DFT results

TaZr2N3 (I4/mmm) was studied in PET-OMat-S (machine-learned potential), where its C44 equals 71.45 GPa, its polycrystalline Poisson's ratio ν (Hill average) equals 0.319, its aggregate compressional wave velocity VP equals 6.517 km s⁻¹, its transverse wave speed cT in a polycrystalline solid equals 3.363 km s⁻¹ and its Debye temperature from elastic wave velocities equals 494.3 K.
Hg2SO4 (P2/c) (-3% biaxial strain in the (001) plane) was studied in vdW-DF2, where its mean atomic volume equals 18 Å^3/atom. When unstrained Hg2SO4 (P2/c) is measured, the volume is 16.61 Å³/atom (diffraction).
HfZrTiN3 (P3m1) was studied in PET-MAD-S 1.6 (machine-learned potential) (remark: without LO-TO splitting), where its highest phonon wavenumber at q = 0 (without LO–TO splitting) equals 537 1/cm.
CuInCl4 (R-3m) was studied in PET-OMat-S+D3(BJ) (machine-learned potential), where its formation energy from the elements equals -0.9 eV per atom.
Within PBE+D3, Li8PbO6 (R-3) is found to have a calculated band gap of 2.7 eV.
Within revPBE+D3(BJ), B1 LiCl (pressure: 1.5 GPa) is found to have a reciprocal of the direction-averaged inverse hole effective mass of 1.252 m_0.
Within LAK, MnCuP (Pnma) is found to have a DOS within ~0.4 eV of EF of 0.507 states/eV per atom, a spin polarization near EF of -13.87 % and a maximum site-projected spin moment of 2.981 μB.
Within DFT-PBEsol, PtPdTe2Se2 (P3m1) (uniaxial [11-20] strain of +3%) is found to have a mean lateral strain ε_lat of -1.078 %.